First-principles data

1. CuCrTeO<sub>6</sub> (space group Pnn2, No. 34): r2SCAN+U B<sub>0</sub> 196 GPa
2. InSn<sub>3</sub>Te<sub>4</sub> (space group P4/mmm, No. 123): r2SCAN+rVV10 ω<sub>p</sub>,a 2.85 eV, Drude plasma frequency for E ∥ b 2.85 eV, plasma frequency along the c axis 1.93 eV, largest principal value of the plasma frequency tensor 2.85 eV
3. CdBe<sub>2</sub>Se<sub>3</sub> (space group Cmc2<sub>1</sub>, No. 36): HSE06 hybrid DFT computed band-gap energy 3.43 eV
4. Cd<sub>2</sub>ZnSe<sub>2</sub>S (space group Imm2, No. 44): r2SCAN+rVV10 B<sub>0</sub> 61 GPa
5. SnGeS<sub>3</sub> (space group P2<sub>1</sub>/c, No. 14): HSE06 hybrid DFT computed smallest valence-to-conduction band separation at the same k-point 2.34 eV; vs observed: band gap 2.23 eV
6. RbIn<sub>5</sub>S<sub>8</sub> (space group C2/m, No. 12): r2SCAN+rVV10 ρ 4.60 g cm⁻³, energy relative to competing phases -4 meV/atom, cohesive energy 3.67 eV per atom
7. HfMoGe (space group Pnma, No. 62): vdW-DF-cx magnetization M 0.00 μB per atom
8. Cu<sub>2</sub>HgO<sub>4</sub> (space group I4<sub>1</sub>/a, No. 88): r2SCAN+U modulus of rigidity (G) 43 GPa, modulus of elasticity 118 GPa
9. Cs<sub>3</sub>SCl (space group Pnma, No. 62), (121) slab: r2SCAN meta-GGA surface energy γ 0.17 J m-2
10. Sr2ScTaO6 (space group P21/c): Boltzmann equation in the hybrid HSE06 relative coherence contribution to the lattice thermal conductivity at room temperature (BTE, HSE06) 17.00 %, anisotropy factor κ<sub>lat</sub>(max)/κ<sub>lat</sub>(min) at room temperature from the BTE with the HSE06 hybrid functional 1.08, lattice thermal conductivity along the least conductive direction at room temperature (BTE, HSE06) 3.33 W/(m·K), mean frequency-normalised phonon linewidth at room temperature from HSE06 Boltzmann transport 2.90 %, orientation-averaged phonon thermal conductivity at room temperature calculated with the HSE06 hybrid functional 3.5 W/(m·K)
11. Nd2N (space group R-3m): vdW-DF-cx (remark: 4f moments left out) site magnetic moment (max.) 0.07 μB, net magnetization 0.12 T, absolute value of the spin polarization at E<sub>F</sub> 15 %
12. Mn<sub>3</sub>Nb<sub>6</sub>O<sub>11</sub> (space group P-3m1, No. 164): r2SCAN meta-GGA volume 12.2 Å3/atom
13. Ag<sub>6</sub>Si<sub>2</sub>O<sub>7</sub> (space group P2/c, No. 13): HSE06 hybrid DFT formation energy per atom -1.18 eV per atom
14. Mg<sub>4</sub>VO<sub>5</sub> (space group C2/m, No. 12), temperature: 300: HSE06 hybrid DFT (remark: without scattering by spins) highest principal lattice thermal conductivity at room temperature from the Peierls–Boltzmann equation with the HSE06 hybrid functional 33.48 W/(m·K), mean phonon thermal conductivity κ<sub>ph</sub> at room temperature for isotopically pure material (Boltzmann transport, HSE06) 28.46 W/(m·K), a-axis lattice thermal conductivity at room temperature (BTE, HSE06) 26.23 W/(m·K), phononic thermal conductivity κ<sub>ph</sub> parallel to the crystallographic b axis at room temperature from the BTE at the HSE06 level 33.48 W/(m·K), BTE-predicted c-direction phonon thermal conductivity κ<sub>ph</sub> at room temperature in HSE06 24.47 W/(m·K)
15. CuMgGaSe<sub>3</sub> (space group Cm, No. 8): r2SCAN+rVV10 with independent particles and HSE06's gap polarization-dependent absorption edge shift 0.44 eV, independent-particle electronic dielectric constant 6.56, maximum theoretical power conversion efficiency (PCE) of a solar absorber layer 500 nm thick 28.4 %, abs. coeff. (589 nm) 6.06 per μm
16. Ti<sub>3</sub>GeO<sub>8</sub> (space group C222, No. 21): HSE06, on the structure from r2SCAN HSE06 electronic dielectric constant 4.85
17. TiTa<sub>4</sub>B<sub>6</sub> (space group Cmmm, No. 65): r2SCAN meta-GGA modulus of rigidity (G) 235 GPa, modulus of elasticity 556 GPa
18. RbSn (space group I4<sub>1</sub>/acd, No. 142): Boltzmann equation in r2SCAN relative coherence contribution to the lattice thermal conductivity at room temperature (BTE, r2SCAN) 33.80 %, lattice thermal conductivity anisotropy ratio κ<sub>max</sub>/κ<sub>min</sub> at room temperature (BTE, r2SCAN) 1.04, smallest principal value of the lattice thermal conductivity tensor at room temperature from the Boltzmann transport equation with r²SCAN 0.28 W/(m·K), average relative linewidth ⟨Γ/ω⟩ at room temperature from the r2SCAN phonon Boltzmann equation 4.45 %, orientation-averaged phonon thermal conductivity at room temperature from r²SCAN Boltzmann transport calculations 0.28 W/(m·K)
19. Hf<sub>3</sub>ZrC<sub>4</sub> (space group Pm-3m, No. 221): Eliashberg theory (on r2SCAN's linear response, with PBEsol's spin-orbit correction) Sommerfeld coefficient γ (r2SCAN, SOC-corrected where applicable) 2.41 mJ/(mol K²), anisotropic Eliashberg T<sub>c</sub> (r2SCAN, with any spin-orbit correction) 0.0 K, λ<sub>e</sub>-ph 0.18, r2SCAN-based isotropic Migdal–Eliashberg critical temperature corrected for spin-orbit interaction where applicable 0.0 K, λ × mean-squared phonon energy from r2SCAN (SOC correction included, if any) 466 meV², logarithmically averaged phonon energy ħω_log 39.5 meV
20. Mg<sub>2</sub>Ga<sub>2</sub>Te<sub>2</sub>S<sub>3</sub> (space group P-3m1, No. 164): HSE06, on the structure from r2SCAN+rVV10 HSE06 electronic dielectric constant 6.29
21. TlBiP2Se6 (space group P21/c), (110) surface: r2SCAN+rVV10 surface energy γ 0.33 J m-2
22. Mg<sub>2</sub>Si<sub>2</sub>As<sub>3</sub>P (space group C2, No. 5): HSE06 hybrid DFT computed band-gap energy 1.80 eV
23. Pb3TiO5 (space group P4/nmm): MPB, on r2SCAN+rVV10 with the gap of HSE06 shortest wavelength with anomalous dispersion in a waveguide 730 nm
24. β-LiGaO<sub>2</sub>: DD-r2SCANH with spin-orbit coupling DD-r2SCANH minimum direct gap minus fundamental gap 0.00 eV